First-principles data

1. ZrHfSr2O6 (C2/m): PBE calculated band gap 3.75 eV
2. SnSi11 (C2): HSE06@PBE calculated band gap 1.04 eV
3. ZnCd2MgS4 (Amm2): PBEsol calculated band gap 1.75 eV
4. (001) B1 SnC surface, 7.1 Å thick layer: PBE+SOC calculated band gap 0.00 eV
5. (110) PtCs2H3F3 surface (Fmm2), 12.4 Å thick layer: HSE06 calculated band gap 3.89 eV
6. Sb2O3 (P2_1/c): B3LYP calculated band gap 4.00 eV; vs experimental value: Sb2O3 (phase not stated): band gap = 4.2 eV
7. (110) Ni2RuSi6 surface (Immm), 12.7 Å thick layer: RPBE calculated band gap 0.00 eV
8. Ge8S4TeSe3 (Cm): PBE0@PBE calculated band gap 1.83 eV
9. (100) orthorhombic PtSi surface, 8.5 Å thick layer: PBE calculated band gap 0.00 eV; vs experimental value: bulk PtSi (B31, Pnma): band gap = 0 eV (a metal, no gap)
10. (110) GeSiO4 surface (I4_1md), 6.5 Å thick layer: PBEsol calculated band gap 3.03 eV
11. Sn2HfS5Se (Cm): PBE+D3(BJ) calculated band gap 0.54 eV
12. zinc-blende AlP: GW (G₀W₀@PBEsol) calculated band gap 2.24 eV; vs experimental value: band gap = 2.45 eV (300 K)
13. MoSeTe (P-3m1), nanosheet, 2 ML: r2SCAN calculated band gap 1.18 eV
14. (110) Sn4Cu surface (Ccce), 8.3 Å thick layer: revPBE calculated band gap 0.00 eV
15. Mo2Nb, (10-10) slab, around 12 Å thick, {211} surface in the parent cubic setting, substitutional Re on the outermost Mo sites: LDA calculated band gap 0.00 eV
16. Si10GeCSn8 (P1): HSE06 (remark: doubtful: the step to a band edge, which was taken from another method's bands, may not hold here) calculated band gap 0.00 eV
17. GeO2, (0001) slab, roughly 10 angstroms thick: HSE06 calculated band gap 5.12 eV
18. (110) Zn4MgO5 surface (I4/mmm), 6.4 Å thick layer: r²SCAN+D3(BJ)-ATM calculated band gap 1.66 eV; vs experimental value: Zn0.8Mg0.2O (alloy, wurtzite, P63mc): optical gap = 3.75 eV (film, 300 K, nominal composition, Mg fraction 0.1725 by EDX, Tauc plot of absorption)
19. (010) AgW3 surface (Cmmm), 8.8 Å thick layer: PW91 calculated band gap 0.00 eV
20. Sb2S3 (C2/m): r²SCAN+rVV10 calculated band gap 0.34 eV; vs experimental value: Sb2S3 (orthorhombic stibnite, Pnma): band gap = 1.7 eV (single crystal, optical absorption)
21. Zn3MgO4 (R3m): HSEsol calculated band gap 2.68 eV; vs experimental value: Mg0.25Zn0.75O (alloy, wurtzite, P63mc): band gap = 3.8 eV (film, 300 K, optical absorption)
22. PaBr4 (I41/amd), (101) surface, 5.9 Å film: HSEsol calculated band gap 2.65 eV
23. RhCo2, (001) film, about 12 Å thick ({110} on the underlying cubic axes), with Pt for the outermost Co: PBEsol calculated band gap 0.00 eV
24. monoclinic ZrO2 (P21/c), (100) surface, 15.2 Å film: PBE0@PBE calculated band gap 6.08 eV; vs experimental value: bulk ZrO2 (P21/c): band gap = 5.5 eV